{"compound": "hexagonal Al2SSe", "space_group": "P-6m2, #187", "system": "S-site I, 1 in 18", "method": "HSEsol", "calculated widest gap near the Fermi level [eV]": 1.466, "calculated gap between filled and empty levels [eV]": 0.104, "net spin moment of the cell [μB]": 1, "largest spin moment on one atom [μB]": 0.011}
{"compound": "orthorhombic CLi", "space_group": "Immm, #71", "system": "Li-site Ca, 1 in 16", "method": "PBE", "calculated widest gap near the Fermi level [eV]": 2.998, "calculated gap between filled and empty levels [eV]": 0.000}
{"compound": "trigonal AlInN2", "space_group": "P3m1, #156", "system": "neutral Al vacancy defect, 36-atom cell", "expt.": "Al0.5In0.5N (alloy, wurtzite, P63mc): optical gap 2.56 eV (film, sputtered on sapphire, degenerate n-type 10^20-10^21 cm-3, Burstein-Moss shifted)", "method": "HSE06", "calculated widest gap near the Fermi level [eV]": 0.521, "calculated gap between filled and empty levels [eV]": 0.355, "net spin moment of the cell [μB]": 2.999, "largest spin moment on one atom [μB]": 0.500}
{"compound": "trigonal MoS2Se6W3", "space_group": "P3m1, #156", "system": "neutral Se vacancy defect (site 6 of 6), 36-atom cell", "method": "HSE06@PBE", "calculated widest gap near the Fermi level [eV]": 0.871, "calculated gap between filled and empty levels [eV]": 0.871}
{"compound": "orthorhombic Cd2Se3TeZn2", "space_group": "Pmm2, #25", "system": "Se-site P (site 2 of 2), 1 in 12", "method": "r2SCAN", "calculated widest gap near the Fermi level [eV]": 1.004, "calculated gap between filled and empty levels [eV]": 0.000}
{"compound": "vacancy-ordered double perovskite rubidium hexachloroplatinate", "space_group": "Fm-3m, #225", "system": "Cl-site Se, 4.17% Se", "method": "PBEsol0", "remark": "doubtful", "calculated widest gap near the Fermi level [eV]": 2.048}
{"compound": "Al6PAs5", "space_group": "Cm", "method": "HSE06@PBE", "calculated widest gap near the Fermi level [eV]": 2.058, "calculated gap between filled and empty levels [eV]": 2.058}
{"compound": "orthorhombic Hf3N4O6Ti3", "space_group": "Amm2, #38", "system": "neutral Hf antisite on the Ti site (next to 3 N and 3 O), 48-atom cell", "method": "HSE06", "calculated widest gap near the Fermi level [eV]": 3.237, "calculated gap between filled and empty levels [eV]": 3.237}
{"compound": "monoclinic zirconia", "space_group": "P2_1/c, #14", "expt.": "band gap 5.5 eV", "method": "HSE06@PBE", "calculated widest gap near the Fermi level [eV]": 5.558, "calculated gap between filled and empty levels [eV]": 5.558}
{"compound": "tetragonal digallium pentatelluride", "space_group": "I4/m, #87", "system": "neutral Ga vacancy defect, 28-atom cell", "expt.": "Ga2Te5 (I4/m): smallest direct gap 1.36 eV (film, optical absorption corrected for scattering)", "method": "PBEsol+D3", "calculated widest gap near the Fermi level [eV]": 0.955, "calculated gap between filled and empty levels [eV]": 0.000}
{"compound": "trigonal HfS4Zr", "space_group": "P-3m1, #164", "system": "neutral O interstitial, under +1.5% of biaxial strain in the (0001) plane, 24-atom cell", "method": "vdW-DF-cx", "calculated widest gap near the Fermi level [eV]": 0.709, "calculated gap between filled and empty levels [eV]": 0.709}
{"compound": "monoclinic O4SiSn", "space_group": "P2, #3", "method": "PBE0", "calculated widest gap near the Fermi level [eV]": 5.293, "calculated gap between filled and empty levels [eV]": 5.293}